Experimentally, Pt3Zn (Pm-3m) has a volume of 14.75 Å³/atom (diffraction). Calculations on Pt3Zn (space group R-3m) with DFT (r2SCAN) yield a volume of 15 Å3/atom. With r2SCAN+U+rVV10, we obtain for Cr4Si2O9F2 (space group P321) a magnetization M of 0.0 μB/atom. Calculations on Hf3ReSi3 (space group Cmcm) with DFT (r2SCAN) yield a mean formation energy of a set of vacancies of 2.31 eV. Calculations on the (010) surface of CrB-type nickel monoboride with PET-MAD, on structures that it relaxed and DFT didn't (remark: on (010), next to B and Ni) yield a H2 dissociation final-state energy EFS (adjacent fragments, ML potential energies and geometries) of 0.11 eV. With r2SCAN+rVV10, we obtain for CdZn3I6 (space group P21/m) a density of 4.97 g/cm^3 and a cohesive energy (E_coh) of 2.07 eV atom⁻¹. Calculations on Pd3Cu (space group I4/mmm) with DFT (r2SCAN) yield a formation enthalpy of -0.1 eV atom⁻¹. Calculations on CuZnAl2Si3BN8 (space group P-4) with hybrid DFT (HSE06) yield a calculated smallest direct gap of 4.15 eV and a density of 4.32 g/cm^3. With DFT (r2SCAN), we obtain for the (010) surface of Co5Ni2Pt5 (space group P2_1/m) a work function φ of 5.0 eV. With DFT (r2SCAN), we obtain for MnAl31O47F (space group P1) a formation energy with respect to competing phases of 119 meV per atom. With DFT (r2SCAN), we obtain for Nb15AlC16 (space group Im-3m) a compression modulus of 306 GPa. With DFT (r2SCAN), we obtain for La3TaN4 (space group C2/m) a shear modulus of 88 GPa and a Young's modulus of elasticity of 220 GPa. Calculations on scandium orthoaluminate (space group R3c) with DFT (LDA) yield a formation enthalpy of -3.6 eV atom⁻¹. Calculations on Mn4Co4Rh4SnSb3 (space group P-43m) with DFT (r2SCAN) yield a density of 9.62 g/cm^3, a formation energy with respect to competing phases of 43 meV per atom, a cohesive energy (E_coh) of 4.38 eV atom⁻¹ and a DOS at the Fermi level of 0.20 per eV per atom. Calculations on wolframite-type nickel(II) molybdate (space group P2/c) with r2SCAN+U yield a surface energy weighted by Wulff facet area fractions of 0.81 J/m^2, an area fraction of the dominant facet family in the Wulff shape of 27 %, an equilibrium morphology flatness of 1.17, an equilibrium crystal shape (ECS) elongation of 1.2, an equilibrium morphology sphericity of 0.92 and a formation energy at a particle size of 5 nm of -1.673 eV atom⁻¹. Calculations on the (110) surface of Ba4NbBi4 (space group P4_2/nmc) with r2SCAN+rVV10 yield a specific surface energy of 0.4 J/m^2. Calculations on the (100) surface of Ba4CaGe2 (space group C2/c) with RPBE (remark: relaxed again to an a axis 6% longer than its try's) yield an adsorption energy of atomic hydrogen at the GGA-RPBE level of -0.89 eV, an adsorption energy of atomic nitrogen at the GGA-RPBE level of -0.62 eV and a ΔE_H* − ΔE_N* (RPBE) of -0.27 eV. Calculations on V_{O}^{0} in Bi3Rh3O11 (space group Pn-3) with DFT (r2SCAN) yield a change in net magnetic moment per vacancy of 0.65 μ_B. Experiment gives La4Ti3O12 (R-3) a volume of 12.33 Å³/atom (diffraction). With r2SCANh, we obtain for La4Ti3O12 (space group P21/c) a volume of 13 Å3/atom. With DFT (r2SCAN), we obtain for TaSiSb (space group P4/nmm) a shear modulus of 104 GPa and a Young's modulus of elasticity of 252 GPa. With DFT (r2SCAN), we obtain for ScNbN2 (space group P6_3/mmc) a density of 6.38 g/cm^3, a formation energy with respect to competing phases of -107 meV per atom and a cohesive energy (E_coh) of 6.87 eV atom⁻¹. With r2SCAN, against HSE06's band edges, we obtain for Cl_{i} in scheelite-type strontium tungsten oxide a donor ionization energy of 3.79 eV, a depth of the deepest CTL from the closest band edge of 2.26 eV and an acceptor ionisation energy (EA − EV) of 2.26 eV. With hybrid DFT (HSE06), we obtain for magnesium dimolybdate (space group Pa-3) a calculated Eg of 5.1 eV. Calculations on barium molybdate(VI) (space group Pna2_1) with r2SCAN+U yield a magnetization M of 0.0 μB/atom. With DFT (r2SCAN), we obtain for NaTi9S16 (space group P-3m1) a magnetization M of 0.0 μB/atom. Calculations on ZnGe3O7 (space group P-1) with DFT (r2SCAN) yield a density of 6.23 g/cm^3 and a cohesive energy (E_coh) of 4.72 eV atom⁻¹. Calculations on SrHfN2 (space group P4/nmm) with r2SCANh yield a calculated smallest direct gap of 2.63 eV, a calculated Eg (with SOC) of 2.56 eV, a density of 7.35 g/cm^3 and a formation energy with respect to competing phases of -95 meV per atom. Calculations on Mn2Rh3Sb (space group P-3m1) with DFT (r2SCAN) yield a volume of 15 Å3/atom. Experimentally, SiC (phase not stated) has a hole mass of 1 m_e (mean value). Calculations on 9R-carborundum with DFT (r2SCAN) yield a vertical energy gap from the conduction band edge to the next band up of 1.21 eV, a closest approach in energy of the top valence band to the next lower band around the VBM of 0.00 eV, a lowest hole effective mass in any crystal direction of 0.94 m_e, a hole effective mass in the heaviest direction of 1.48 m_e, an energy separation between the VBM and the opposite-spin valence band edge of 0.00 eV and an energy separation to the next band at the valence band maximum of 0.00 eV. With PBEsol ΔSCF, scaled to measurement, we obtain for Rb2Y3BO4N2 (space group R-3m) an estimated lowest 4f→5d absorption energy of Ce³⁺ of 2.39 eV. With DFT (r2SCAN), we obtain for GaGeO3 (space group P-31m) a calculated Eg of 3.0 eV. With HSEsol, we obtain for ordered Li2CdSn0.5Ge0.5O4 (space group Pm) a formation enthalpy of -1.8 eV atom⁻¹. Calculations on Hf4O5 (space group I4/m) with DFT (r2SCAN) yield a magnetization M of 0.0 μB/atom.